Calculated properties

r2SCAN+rVV10 run on WRh3 (I4/mmm, No. 139) finished: volume = 14.0 Å³/atom; vs expt.: WRh3 (P63/mmc): volume 14.00 Å³/atom (diffraction)
r²SCAN run on wolframite-type ScTaO4 (P2/c, No. 13), -1.2% uniaxial strain parallel to [010] finished: volume = 11.7 Å³/atom
MACE-MPA-0 (machine-learned potential) run on WAsS5 (C2/c, No. 15) finished: volume = 22.6 Å³/atom
GGA-PBEsol run on In4BAs3Sb2 (Cm, No. 8), +1% biaxial strain parallel to (001) finished: volume = 27.3 Å³/atom
HSE run on Au5Sn4Bi (P3m1, No. 156) finished: volume = 24.4 Å³/atom
GGA-PBEsol run on Cs2PdIClBr2 (Pm) finished: volume = 40.8 Å³/atom
GGA-PBEsol run on In2O3 (Cmc2_1, No. 36), -1.5% biaxial strain parallel to (001) finished: volume = 19.0 Å³/atom; vs expt.: unstrained In2O3 (R-3c): volume 12.61 Å³/atom (diffraction)
r²SCAN run on HfPd2In (P4/mmm), +1.6% biaxial strain in the (001) plane finished: volume = 18.4 Å³/atom
BEEF-vdW run on YPtAlGe (Cmcm, No. 63), -3% biaxial strain parallel to (001) finished: volume = 19.1 Å³/atom
HSE12 run on Co4PtCu (Pmm2) (remark: doubtful: the cell isn't fully relaxed) finished: volume = 12.9 Å³/atom
r²SCAN run on CoNi (Pmma, No. 51), under an applied pressure of 20 GPa finished: volume = 9.9 Å³/atom
GGA-PBEsol run on Cd3SnS3Te (Amm2, No. 38) finished: volume = 22.5 Å³/atom